With r2SCAN+rVV10, we obtain for PrPm2In3Te6 (C2/m) a closest Pm–Te contact distance of 3.16 Å, a closest Pr–Te contact distance of 3.19 Å and a closest In–Te contact distance of 3.36 Å.
Calculations on SrEuBi4 (Amm2) with r2SCAN+rVV10 yield a theoretical VBM–CBM gap of 0.0 eV.
With r²SCAN, we obtain for Cr (Im-3m, No. 229) a bulk modulus divided by modulus of rigidity of 0.88, a longitudinal sound velocity of 6.38 km/s, a transverse sound velocity of 4.29 km/s, an average speed of sound of 4.69 km/s, a Debye temperature T_D of 594 K and a minimum lattice thermal conductivity of 1.5 W/mK. In experiments on it, the longitudinal speed of sound is 6.608 km/s (polycrystal, 293 K), the transverse speed of sound is 4000 m/s, or 4 km/s (polycrystal) and the Debye temperature is 630 K (calorimetric, low-temperature limit).
With r²SCAN, we obtain for Ge3La2Pd4Y (P-4m2, No. 115) a CIELAB lightness L* of 74, an a* of -4, a colour coordinate b* of 3 and a chroma C* of 5.
With r²SCAN, we obtain for MnRu2Ta (Fm-3m, No. 225) a DOS at E_F of 0.81 per eV per atom.
With r²SCAN, we obtain for Ti4PdPt (P4/mmm) a ρλ along the worst axis of 18.2 ×10⁻¹⁶ Ω m².
With r²SCAN, we obtain for MnFeGe (P-62m) a mean Bader charge on manganese atoms of 0.60 e, a mean Bader charge on iron atoms of 0.02 e and a mean Bader charge on germanium atoms of -0.63 e.
Calculations on Ba3Mg7Al2 (R-3m) with r²SCAN yield a Re ε_r at 633 nm wavelength of -7.1 and an ε″(633 nm) of 16.